{"formula": "AsP", "sg": "C2/m, No. 12", "case": "2D slab, 2-layer-thick film", "xc": "rVV10", "energy of cleavage [J/m²]": 0.4}
{"formula": "Nb2MoWS6Se2", "sg": "P1, No. 1", "xc": "r²SCAN+D3(BJ)", "formation enthalpy [eV/atom]": -1.1}
{"formula": "La2AuP2O", "sg": "C2/m, No. 12", "case": "(110) surface, 11.9 Å thick film", "xc": "MS1", "remark": "doubtful: it includes the strain energy of another functional's geometry", "surface energy per unit area [J/m²]": 1.0}
{"formula": "ceria (CeO2)", "sg": "Fm-3m", "case": "Re substituting for Ce, 1 in 16", "xc": "r2SCAN meta-GGA", "remark": "doubtful", "net magnetic moment of the simulation cell (spin only) [μ_B]": 3, "maximum local spin moment [μ_B]": 0.381}
{"formula": "Ga5AlSn", "sg": "P4/mmm, No. 123", "case": "Pb dopant on a Sn site (Pb(Sn)), site fraction 1/4", "xc": "vdW-DF-cx", "remark": "doubtful: it includes the strain energy of another functional's geometry", "substitution energy E_sub [eV]": 0.2}
{"formula": "Pd9Sn2Bi", "sg": "P4/mmm, No. 123", "case": "Zn dopant on a Sn site (Zn(Sn)), site fraction 1/4", "xc": "SevenNet-l3i5 (machine-learned potential)", "substitution energy E_sub [eV]": 0.7}
{"formula": "ordered HfS0.5Se1.5", "sg": "P21/m, No. 11", "case": "2D slab, 2-layer-thick film", "xc": "HSE06+D3(BJ)", "computed electronic band gap [eV]": 1.4, "experimental value": "bulk HfS0.5Se1.5 (alloy, P-3m1): band gap 1.35 eV (300 K, optical absorption edge)"}
{"formula": "Hf2RuSi2", "sg": "P4/mbm, No. 127", "case": "(100) surface, 15.6 Å thick film", "xc": "HSE12s", "computed electronic band gap [eV]": 0.0}